Simulation summary

tetragonal Mo1 Nb1 O5 (space group I4mm, no. 107), at 5 GPa by optB88-vdW -> calculated band gap Eg 0.00 eV
2H-copper aluminum oxide by r2SCAN meta-GGA (remark: without LO-TO splitting) -> highest Γ-point phonon frequency 862 cm-1; vs experiment: CuAlO2 (delafossite 3R, R-3m): highest zone-centre phonon = 773 cm⁻¹ (powder, 300 K, Raman spectroscopy)
rhombohedral B1 N2 Sb1 (space group R3, no. 146) by DFT-LDA (remark: doubtful: it includes the strain energy of another functional's geometry) -> formation energy per atom -0.51 eV per atom
hexagonal silica (space group P6222, no. 180), -2.4% biaxial strain in the (0001) plane by DFT (PBEsol) -> lattice strain perpendicular to the (0001) planes 2.789 %
tetragonal ordered Ge0.25Si0.75O2 (space group P-4, no. 81), +3% uniaxial strain along [100], other dimensions held by rigid-ion Morse (force field) (remark: doubtful) -> elastic strain energy 9.982 meV per atom, σ (uniaxial, tension positive) 5.841 GPa
hexagonal S2 Sn1 Ta1 (space group P63/mmc, no. 194) by r2SCAN meta-GGA -> volume per atom 21.0 Å^3/atom; vs experiment: volume = 20.49 Å³/atom (diffraction)
WMoS4 (space group P-6m2), -1.2% uniaxial strain along [11-20] by DFT-LDA -> calculated band gap Eg 0.73 eV; vs experiment: unstrained WMoS4 (alloy, P63/mmc): band gap = 1.4 eV (photoluminescence at ambient conditions)
1T-titanium ditelluride, at 4 GPa by PBE+D3(BJ) (remark: doubtful) -> ρ0λ along c 39.90 10⁻¹⁶ Ω m²
trigonal Nb1 S2 Se2 W1 (space group P3m1, no. 156) by GFN1-xTB (tight binding) -> N(E) within ~0.2 eV of EF 0.770 states/eV per atom
monoclinic As1 In8 N7 (space group Cm, no. 8) by PET-MAD-S 1.6 (machine-learned potential) -> softest optical mode frequency at q = 0 (negative if unstable) 46.34 cm-1
zinc telluride, +1.6% biaxial strain in the (001) plane by DFT (PBEsol) -> softest optical mode frequency at q = 0 (negative if unstable) 180.8 cm-1
cubic cesium germanium bromide (space group Pm-3m, no. 221) by PET-OMAD-S (machine-learned potential) -> volume per atom 32.7 Å^3/atom